Simulation summary

RuCoH3 [Cmcm] / DFT-PBE / density 7.790 g/cm³ / mean distance to the nearest neighbour 1.688 Å / lattice constant a 2.933 Å / lattice constant b 10.88 Å / lattice constant c 4.355 Å / mean distance from the Ru site to its 9 nearest neighbours 2.081 Å
LiFeP [P4/nmm], -3% uniaxial strain along [001] / DFT-r2SCAN / density of states within about 0.2 eV of the Fermi level 0.463 states/eV per atom / energy relative to the unstrained cell 3.991 meV/atom / uniaxial stress, positive in tension -3.382 GPa
bcc indium / r2SCAN+rVV10 / volume 26 Å³ per atom; vs lab value: In (I4/mmm): volume = 26.14 Å³/atom (diffraction)
Ru₂Al₉ [P2₁/c, #14] / PW91 (remark: doubtful: it includes the strain energy of another functional's geometry) / formation energy -0.4 eV per atom
NaBiHf₂O₆ [P4/mmm, #123] / WC / electron effective mass 0.42 electron masses
DyNbS4 [I-4m2], at 2 GPa / DFT-PBEsol (remark: doubtful) / density of states within about 0.2 eV of the Fermi level 1.136 states/eV per atom
eta-Cu₂In [P6₃/mmc, #194], on the lattice of Ni2In / optB88-vdW / density of states within about 0.2 eV of the Fermi level 0.185 states/eV per atom
bismuth oxyselenide [I4/mmm, #139], -1.6% uniaxial strain along [001] / DFT-PBEsol / lattice constant a 3.887 Å / lattice constant c 11.95 Å / density 9.726 g/cm³ / mean distance to the nearest neighbour 2.500 Å / shortest distance from Bi to its first shell of neighbours 2.313 Å / longest distance from Bi to its first shell of neighbours 2.313 Å; vs lab value: unstrained Bi2O2Se (tetragonal layered, I4/mmm): a = 3.88, c = 12.16 Å